Calculated properties

1. O4RuW (space group P-421m, no. 113): r2SCAN+D3(BJ)-ATM calculated E_g^dir 0.233 eV
2. PbSeSnTe (space group R3m, no. 160), pressure: 1 GPa: DFT-PBEsol lowest ω_opt(Γ) (< 0 if imaginary) 51.74 cm⁻¹
3. BiCaFMg (space group P4/nmm, no. 129): DFT-PBEsol lowest ω_opt(Γ) (< 0 if imaginary) 65.12 cm⁻¹
4. Ruddlesden–Popper dipotassium nickel tetrafluoride: MACE-MPA-0 (machine-learned potential) (remark: not the ground state) V/N 16 Å3/atom [lab value: volume = 15.06 Å³/atom (diffraction)]
5. Cu3HfNaSe4 (space group P-43m, no. 215): DFT-PBEsol ΔE_f -0.6 eV atom⁻¹
6. wurtzite copper monoiodide, uniaxially strained by +3% along [0001]: MS2 elastic strain energy 4.742 meV atom⁻¹, σ (uniaxial, tension positive) 1.899 GPa
7. Ge2O8TiZr (space group P2, no. 3): DFT-PBE V/N 12 Å3/atom
8. hcp cobalt metal (space group P63/mmc, no. 194), uniaxially strained by -1% along [0001]: DFT (LDA) near-Fermi-level density of states (DOS, window half-width ≈ 0.2 eV) 0.908 states/eV per atom, ⟨v_F⟩ 3.497 10⁵ m/s, DOS spin polarization near E_F -42.61 %, largest local magnetic moment (spin contribution) 1.509 Bohr magnetons [lab value: unstrained Co (P63/mmc): ordered moment = 1.71 μB (powder, for Co)]
9. ZrPtSi2 (space group Pmn21): DFT-PBE longest Zr–neighbour distance in the first coordination sphere 3.573 Å
10. Bi2Ga3P (space group Imm2, no. 44): DFT (LDA) near-Fermi-level density of states (DOS, window half-width ≈ 0.2 eV) 0.054 states/eV per atom
11. MgSc2SiO6 (space group P-6m2): vdW-DF-C09 calculated bandgap energy 1.9 eV
12. HfO8Si2Zr (space group I-4m2, no. 119), uniaxially strained by -1.2% along [100]: HSE06@PBE calculated E_g^dir 7.301 eV
13. GePtSeTe (space group P4/mmm, no. 123): DFT (LDA) (remark: doubtful) near-Fermi-level density of states (DOS, window half-width ≈ 0.2 eV) 0.388 states/eV per atom
14. Sr7CaSn8O24 (space group Pm-3m): DFT-PBE (remark: doubtful) hole effective mass m_h* harmonically averaged over directions 1.038 m0
15. tetragonal potassium metaniobate, uniaxially strained by -2.25% along [110]: DFT-r2SCAN lattice constant a 3.945 Å, unit-cell parameter c 4.151 Å, crystallographic density D_x 4.630 g/cm^3, mean distance to the closest neighbouring atom 2.079 Å, distance from potassium to the closest atom in its first coordination shell 2.752 Å, longest K–neighbour distance in the first coordination sphere 2.961 Å [lab value: unstrained KNbO3 (rhombic, Amm2): density = 4.64 g/cm³; unstrained KNbO3 (tetragonal, P4mm): a = 3.997, c = 4.064 Å (phase above 224 C)]
16. Mo2O12ReW (space group Imm2, no. 44): DFT-PBEsol ΔE_f -2.0 eV atom⁻¹